First-principles data

Zr3Si3N8 [R-3m]
functional: rSCAN
remark: doubtful: it includes the strain energy of another functional's geometry
ΔE<sub>f</sub>: -1.14 eV atom⁻¹

Fe2 Ni1 Ru1 [P4/mmm]
functional: SevenNet-0 (machine-learned potential)
ΔE<sub>f</sub>: 0.04 eV atom⁻¹

Co1 Ni1 Si4 [I4<sub>1</sub>/amd]
functional: rev-vdW-DF2
remark: doubtful: it includes the strain energy of another functional's geometry
ΔE<sub>f</sub>: -0.44 eV atom⁻¹

Hf1 N6 Nb2 Ta2 Zr1 [Cm]
functional: LDA
remark: doubtful: it includes the strain energy of another functional's geometry
ΔE<sub>f</sub>: -1.70 eV atom⁻¹

3R-MoSSe [R3m], atomically thin sheet, 1-layer-thick film
functional: LDA
remark: doubtful: it includes the strain energy of another functional's geometry
ΔE<sub>f</sub>: -0.86 eV atom⁻¹

Cd1 Mg6 O8 Zn1 [P2/m]
functional: MACE-MPA-0 (machine-learned potential)
ΔE<sub>f</sub>: -2.42 eV atom⁻¹

S1 Se1 Sn1 [C2/m], atomically thin sheet, 1-layer-thick film
functional: PBEsol+D3(BJ)
remark: doubtful: it includes the strain energy of another functional's geometry
ΔE<sub>f</sub>: -0.34 eV atom⁻¹

C2 Si1 Ti1 [P6<sub>3</sub>mc]
functional: PBE
ΔE<sub>f</sub>: -0.10 eV atom⁻¹

PtAg2Au3 [P4mm]
functional: WC
remark: doubtful: it includes the strain energy of another functional's geometry
ΔE<sub>f</sub>: 0.01 eV atom⁻¹

Ni1 Se1 Te1 [P3m1]
functional: LDA
ΔE<sub>f</sub>: -0.22 eV atom⁻¹

Ag1 Mg1 Zn1 [Cmcm]
functional: PET-OMAD-S (machine-learned potential)
ΔE<sub>f</sub>: -0.01 eV atom⁻¹

Ga1 In3 Se3 Te1 [Cm], atomically thin sheet, 1-layer-thick film
functional: PBE+D3(BJ)
ΔE<sub>f</sub>: -0.36 eV atom⁻¹

Mg3SnSe4 [Pm-3m]
functional: WC
ΔE<sub>f</sub>: -1.07 eV atom⁻¹

Li1 S1 [P6<sub>3</sub>/mmc]
functional: MACE-MPA-0 (machine-learned potential)
ΔE<sub>f</sub>: -0.92 eV atom⁻¹

chalcopyrite CdGeAs<sub>2</sub> [I-42d]
functional: r²SCAN+D3(BJ)-ATM
ΔE<sub>f</sub>: -0.14 eV atom⁻¹
experimental value: formation enthalpy -64.8 kJ/mol

F6 Rb2 Si1 [Fm-3m]
functional: SevenNet-l3i5 (machine-learned potential)
ΔE<sub>f</sub>: -3.19 eV atom⁻¹
experimental value: formation enthalpy -2912 kJ/mol (298.15 K, National Bureau of Standards evaluated thermochemical data)